{"formula": "RhIn2", "sg": "Fm-3m", "case": "on the lattice of AuIn2", "xc": "r²SCAN", "electron-phonon resistivity at 300 K [micro-ohm cm]": 11.9}
{"formula": "RhPt₂Ga₂", "sg": "P3̄m1", "xc": "SevenNet-l3i5 (machine-learned potential)", "lowest zone-centre optic mode frequency (negative when imaginary) [cm-1]": 72.06}
{"formula": "InAlTe2", "sg": "R-3m", "xc": "MACE-MPA-0 (machine-learned potential)", "remark": "without LO-TO splitting", "highest phonon wavenumber at q = 0 (without LO–TO splitting) [cm-1]": 223}
{"formula": "MgYIr2Ga2", "sg": "P-3m1", "xc": "HSE06", "bulk modulus K [GPa]": 120}
{"formula": "Mg₂SeS₃", "sg": "Pm", "xc": "PET-MAD-S 1.6 (machine-learned potential)", "ΔH_f [eV/atom]": -1.00}
{"formula": "Sc4Zn3Mg", "sg": "R-3m", "xc": "revTPSS", "mean density of states in a window of roughly ±0.2 eV centred on E_F [states/eV per atom]": 0.928}
{"formula": "Lu₂PtAg", "sg": "P4/mmm", "xc": "r²SCAN", "average volume per atom [A^3/atom]": 20.9}
{"formula": "K₂ThCu₂S₄", "sg": "C2/m", "case": "at 3 GPa", "xc": "r²SCAN+D3(BJ)", "computed bandgap energy [eV]": 1.14, "lab value": "K2ThCu2S4 (C2/m) at ambient pressure: band gap = 2.17 eV (optical measurement)"}